Within PBE+D3, Te incorporated on the Sb sublattice (Te_{Sb}) (next to 2 Al and 2 Ga) in ordered Ga0.75Al0.25Sb (Pmm2, #25) (1-in-16 replacement) (remark: doubtful: it includes the strain energy of another functional's geometry) is found to have a ΔE_sub of 0.2 eV.
Zn incorporated on the Ga sublattice (Zn_{Ga}) in gallium mononitride (Cmc2_1, #36) (biaxial ε_∥ = -1.2% on (11-20), doping level 1/16) was studied in LDA (remark: doubtful: it includes the strain energy of another functional's geometry), where its ΔE_sub equals 2.4 eV.
Experiment gives InGaO3 (P63/mmc) a volume of 11.42 Å³/atom (diffraction). InGaO3 (R3m, #160) was studied in r2SCAN, where its volume equals 12 Å3/atom.
A neutral In vacancy defect (v_{In}) (site 1 of 4) in ordered In0.8Ga0.2P0.8As0.2 (Cm, #8) (simulation box of 30 atoms) was studied in PBE, where its average nearest-neighbor outward relaxation at the defect site equals -0.283 Å and its displacement d_max of the most displaced host atom equals 0.444 Å.
Within WC, a (001) film of HfTiO4 (about 7 Å thick (on the ordered crystal's own axes)) is found to have an ionization energy of 7.1 eV.
SnGeO4 (Cmmm) was studied in PBEsol, where its unit cell dimension a equals 6.451 Å, its lattice constant b equals 6.562 Å, its c equals 3.060 Å, its volumetric mass density equals 6.546 g/cm³, its avg. NN distance r_NN equals 1.929 Å and its avg. distance from Ge to its 6 NNs equals 1.924 Å.
In experiments on Pd (fcc, Fm-3m), the mean surface energy is 2.1 J/m². Within LDA, the (1 1 1) facet of fcc palladium (6.7 Å thick film) (remark: doubtful: it includes the strain energy of another functional's geometry) is found to have a surface energy σ of 1.9 J m-2.
Experiment gives GaP (F-43m) a formation enthalpy of -0.5348 eV/atom (298 K, tin solution calorimetry). Within PBE, wurtzite gallium monophosphide is found to have a formation enthalpy of -0.4 eV/atom.
A neutral O vacancy (4-fold site) in Na2FeO4 (Cmcm) (28-atom cell, from the pure elements) was studied in r2SCAN (remark: doubtful: it includes the strain energy of another functional's geometry), where its energy of formation equals 1.5 eV.
ordered AlP0.2As0.8 (I-4, #82) was studied in PBE, where its hole eff. mass (directional harmonic avg.) equals 0.264 mₑ.
Within LDA, Mg incorporated on the Li sublattice (Mg_{Li}) in InLiO (P4/mmm, #123) ((001) biaxial strain ε_∥ = -1.5% (ordered-cell indexing), 25% Mg) is found to have an electronic density of states near the Fermi level (within about 0.4 eV) of 0.146 states/eV per atom.
W incorporated on the Ta sublattice (W_{Ta}) in ordered Ta0.5Nb0.5Ru (P4/mmm, #123) (1-in-8 replacement) was studied in PBEsol, where its unit cell dimension a equals 3.016 Å, its c equals 6.825 Å, its average distance from the dopant site to its 8 nearest neighbors equals 2.642 Å and its relative change in volume per atom equals -0.235 %.
The (001) surface of gamma-TiCu (P4/nmm) (17.8 Å film) was studied in PBEsol, where its calculated E_g equals 0.0 eV.
The (100) surface of WVO4 (Cmmm) (13.2 Å film) was studied in r2SCAN (remark: not the ground state), where its net magnetization equals 0.3 μ_B/atom.
A 2D sheet of HfSn2S5Se (Cm, #8) (1 ML) was studied in PBE+D3(BJ), where its avg. NN distance r_NN equals 2.581 Å, its vertical distance between the top and bottom atoms equals 3.142 Å, its unit cell dimension a equals 3.669 Å and its lattice constant b equals 19.17 Å.
In the lab, MoTe2 (P63/mmc) shows a smallest direct gap of 1.06 eV (roughly, as the A exciton's energy, at an unstated temperature, by spectroscopic ellipsometry, on exfoliated multilayer flakes). Within HSE06@PBE, a 2D sheet of 2H-molybdenum(IV) telluride (P6_3/mmc, #194) (1 ML) is found to have a calculated min. direct gap of 1.513 eV.